First-principles data

According to HSE06 hybrid DFT, a nanosheet of Sn<sub>2</sub>GeSe<sub>6</sub> (space group C2/m) (1 layer) has a theoretical band gap of 1.06 eV. According to rev-vdW-DF2, Sc<sub>Ge</sub> (q = 0) (site 2 of 2) in ScGe<sub>2</sub>SbTe<sub>5</sub> (space group P3m1) (36-atom cell, from the pure elements) has a formation energy of -1.92 eV. At the r2SCAN meta-GGA level, ordered Ti<sub>0.5</sub>Zr<sub>0.5</sub>N (space group P4/mmm) shows a volume of 10.9 Å³/atom. At the r2SCAN+rVV10 level, the (11-20) facet of SnGeSi (space group P3m1) (6.2 Å film, hydrogen-capped) shows an electron affinity of 3.21 eV. At the DFT (PBE) level, the (001) facet of TaSTe (space group F-43m) (10.6 Å film) shows a surface energy of 0.24 J/m2. According to DFT (PBEsol), Va<sub>Si</sub> (q = 0) in GeSiN<sub>2</sub>O (space group P2<sub>1</sub>) (30-atom cell) has a mean outward shift of the defect site's first shell of neighbours of 0.016 Å and a largest shift of a host atom of 0.361 Å. According to r2SCAN meta-GGA, Ni<sub>Si</sub> (q = 0) (next to 2 Ir, 2 Ni and 6 Si) in Ir<sub>2</sub>NiSi<sub>6</sub> (space group C2/m) (36-atom cell) has a density of states within about 0.4 eV of the Fermi level of 0.350 states/eV per atom. At the DFT-LDA level, Bi2Sb2S3Te3 (space group Cm) (remark: doubtful: it includes the strain energy of another functional's geometry) shows a formation energy of -0.24 eV/atom. At the DFT (PBEsol) level, a (001)-oriented film of NiSi (about 11 Å thick) shows a density of states within about 0.2 eV of the Fermi level of 0.412 states/eV per atom. At the PET-OMat-S (machine-learned potential) level, Va<sub>C</sub> (q = 0) in MAX-phase Mo<sub>2</sub>GaC (32-atom cell, from the pure elements) shows a formation energy of 0.28 eV. According to MACE-MPA-0 (machine-learned potential), monoclinic GaAlO<sub>3</sub> has a volume of 10.2 Å³/atom. At the DFT (PBEsol) level, Va<sub>Al</sub> (q = 0) (next to 7 Al, 3 Mo and 2 Ta) in TaMo<sub>2</sub>CuAl<sub>7</sub> (space group Cm) (33-atom cell) shows a mean outward shift of the defect site's first shell of neighbours of -0.044 Å and a largest shift of a host atom of 0.179 Å. According to DFT (PBEsol), a neutral O vacancy (site 4 of 4) in a sheet of W4S3O5 (36-atom cell) has a height between the outermost atoms of 3.397 Å, a mean outward shift of the defect site's first shell of neighbours of -0.003 Å and a largest shift of a host atom of 0.061 Å. According to HSE06@PBE, the (11-20) facet of ordered Hg<sub>0.25</sub>Mg<sub>0.75</sub>S<sub>0.5</sub>Se<sub>0.5</sub> (space group P3m1) (6.2 Å film) has a theoretical band gap of 3.00 eV. According to revPBE, ZrGe<sub>2</sub>O<sub>6</sub> (space group C222) has a mean electron effective mass of 1.05 m_e. At the revTPSS level, the (001) facet of ordered Hf<sub>0.5</sub>Zr<sub>0.5</sub>O<sub>2</sub> (space group P2<sub>1</sub>/c) (5.4 Å film) shows a theoretical smallest direct gap of 3.837 eV. At the DFT (PBE) level, the (10-10) facet of TiMoN<sub>2</sub> (space group P-3m1) (7.4 Å film) shows a surface energy of 2.02 J/m2. At the DFT (PBEsol) level, Va<sub>Sc</sub> (q = 0) (site 1 of 2) in YSc<sub>2</sub>InN<sub>4</sub> (space group R3m) (32-atom cell) shows a theoretical widest gap near the Fermi level of 1.055 eV and a theoretical gap between filled and empty levels of 0.000 eV. At the r2SCAN meta-GGA level, the (110) facet of ordered Cd<sub>0.5</sub>Hg<sub>0.5</sub>Se (space group Pmn2<sub>1</sub>) (11.4 Å film) shows an ionization energy of 5.71 eV. According to DFT (PBE), the (010) facet of HfTi<sub>2</sub>N<sub>3</sub> (space group Immm) (4.4 Å film) has a mean distance to the nearest neighbour of 2.112 Å, a distance between the film's outermost nuclei of 2.334 Å and a shortest distance between two atoms of 2.100 Å. According to SevenNet-l3i5+D3(BJ) (machine-learned potential), a nanosheet of ordered BiSbSe<sub>1.5</sub>S<sub>1.5</sub> (space group Cm) (2 layers) has a cleavage energy of 0.42 J/m2. According to DFT (PBE), Se<sub>Br</sub> (site 2 of 2) in Li<sub>3</sub>Cl<sub>2</sub>Br (space group P3m1) (1 in 8) has a theoretical widest gap near the Fermi level of 3.719 eV and a theoretical gap between filled and empty levels of 0.000 eV. According to DFT (PBE), a (010)-oriented film of CaSb<sub>2</sub> (about 9 Å thick, with Ba for the outermost Ca) has a work function of 2.77 eV. At the DFT-LDA level, a nanosheet of rhombohedral Bi<sub>2</sub>Se<sub>3</sub> (space group R-3m) (1 layer) shows an electron affinity of 5.08 eV. At the r2SCAN meta-GGA level, the (11-20) facet of CdSiNSb (space group P3m1) (5.9 Å film) shows a surface energy of 0.50 J/m2. According to PBE+D3(BJ), a sheet of InGaTe2 (space group P63mc) (3 layers) (remark: doubtful) has an ionization energy of 4.66 eV. At the MACE-MPA-0+D3(BJ) (machine-learned potential) level, ScSbSe2Te (space group R3m) shows a shear modulus (Hill average) of 22.79 GPa, a Young's modulus (Hill average) of 57.38 GPa, an elastic constant C11 of 72.31 GPa, an elastic constant C12 of 21.66 GPa, an elastic constant C13 of 27.33 GPa and an elastic constant C33 of 60.21 GPa. According to MACE-MPA-0+D3(BJ) (machine-learned potential), WS2 (space group P63/mmc) has a volume of 17.9 Å³/atom. In experiments on it, the volume is 17.68 Å³/atom (diffraction). At the DFT (PBE) level, γ-MoC (space group P-6m2) shows a density of states within about 0.2 eV of the Fermi level of 0.207 states/eV per atom and a mean Fermi velocity of 5.779 10⁵ m/s. At the DFT-LDA level, PtRhNiAl<sub>3</sub> (space group P4mm) shows a theoretical band gap of 0.00 eV. At the DFT (PBEsol) level, CdZn<sub>5</sub>Se<sub>5</sub>Te (space group Cm) shows a theoretical widest gap near the Fermi level of 0.854 eV and a theoretical gap between filled and empty levels of 0.854 eV. At the DFT (PBEsol) level, NbWAl<sub>6</sub> (space group P4/mmm) shows a bulk modulus of 143 GPa.